| crystal | space group | case | expt. | functional | remark | bulk modulus [GPa] |
|---|---|---|---|---|---|---|
| PbGe₇ | No. 156 | - | - | GFN1-xTB (tight binding) | - | 62 |
| MnCrP₈ | No. 5 | - | - | PET-OMat-S (machine-learned potential) | - | 124 |
| TaVFe2 | P4/mmm | - | - | PET-OMat-S (machine-learned potential) | - | 211 |
| TiMo₃C₄ | No. 156 | - | - | PET-OMat-S (machine-learned potential) | - | 197 |
| Na₂SrSnO₄ | No. 187 | - | - | MACE-MPA-0 (machine-learned potential) | - | 62 |
| RuCo₃GeSi₃ | No. 146 | - | - | PET-OMat-S (machine-learned potential) | - | 196 |
| Au4InSn | C2 | - | - | PET-MAD-S 1.6 (machine-learned potential) | doubtful | 87 |
| Mo₂CSi | No. 166 | - | - | PET-MAD-S 1.6 (machine-learned potential) | - | 207 |
| In₂GaAlAs₄ | No. 111 | in the In₂GaAlSb₄ lattice | - | PBE | - | 15 |
| Ni₄SnSi | No. 187 | - | - | SevenNet-l3i5 (machine-learned potential) | - | 178 |
| Ta₄WTiC₆ | No. 156 | - | - | PET-OMAD-S (machine-learned potential) | - | 300 |
| Zn₂SSe | No. 115 | - | - | r2SCAN+D3(BJ)-ATM | - | 74 |
| HfMoN₂ | No. 164 | - | - | PET-OMat-S (machine-learned potential) | - | 274 |
| Hf₃ZrN₂ | No. 38 | - | - | PET-OMAD-S (machine-learned potential) | - | 182 |
| GaAlBAs3 | P3m1 | - | - | PET-MAD-S 1.6 (machine-learned potential) | - | 81 |
| Sr₂PtSO₆ | No. 87 | - | - | PBE | - | 126 |
| W2CuNiAl8 | P4/mmm | - | - | SevenNet-l3i5 (machine-learned potential) | - | 114 |
| CsCl-type LaZn | - | - | - | PBE | - | 47 |
| Ca₂LaFeO₆ | No. 148 | - | - | PET-OMat-S (machine-learned potential) | - | 103 |
| Ga₄Te₂SeS | No. 156 | - | - | SevenNet-l3i5+D3(BJ) (machine-learned potential) | - | 27 |
| alpha-SnSe | No. 62 | - | bulk modulus = 39.8 GPa (GeS-type orthorhombic (Phase I), powder, 300 K, EOS fit to synchrotron XRD P-V data) | rev-vdW-DF2 | - | 30 |
| GaAl₂As₂Bi | No. 156 | in the GaAl₂As₂Sb lattice | - | PET-OMAD-S (machine-learned potential) | - | 62 |
| MgCu₃S₃Se | No. 6 | - | - | PET-MAD-S 1.6 (machine-learned potential) | - | 74 |
| TiOsTe | No. 216 | - | - | r²SCAN | - | 172 |